DFT results

formula	space group	case	method	remark	result	observed
tetragonal W2Ir9Pd	P4/mmm, No. 123	neutral Ir_{W}, 48-atom cell	PBEsol	-	D(E) averaged from about 0.4 eV below to about 0.4 eV above E_F 0.729 states/eV per atom	-
double perovskite Y2CoMnO6(010)	-	5.6 Å film	HSE06	-	magnetic moment per atom 0.6 μB per atom	-
Ca2ZnN2	I4/mmm	(100) surface, 5.3 Å film	LDA	-	computed band gap E_g 0.0 eV	bulk Ca2ZnN2 (crystalline Ca2ZnN2, I4/mmm): band gap 1.6 eV (powder)
tetragonal TaRh5Ga4	P4/mmm, No. 123	neutral V_{Rh} (14-fold site), 40-atom cell	r2SCAN+SOC	-	D(E) averaged from about 0.4 eV below to about 0.4 eV above E_F 0.374 states/eV per atom	-
SrCaSSe	R3m	neutral S-on-Se antisite, 28-atom cell	GW (G0W0@r2SCAN)	-	computed maximum gap around the Fermi energy 3.937 eV; computed HOMO-LUMO gap 3.937 eV	-
monoclinic Ta3Fe3Co5Sn	Cm, No. 8	-	PET-OMat-S (machine-learned potential)	-	formation energy -0.2 eV atom⁻¹	-
rhombohedral Ti3W4	R-3m, No. 166	-	WC	doubtful: it includes the strain energy of another functional's geometry	formation energy 0.0 eV atom⁻¹	-
beta-bismuth monoiodide	-	neutral V_{I} (site 1 of 2), 24-atom cell, Bi-rich	PET-OMat-S+D3(BJ) (machine-learned potential)	-	formation energy E_f 1.0 eV	-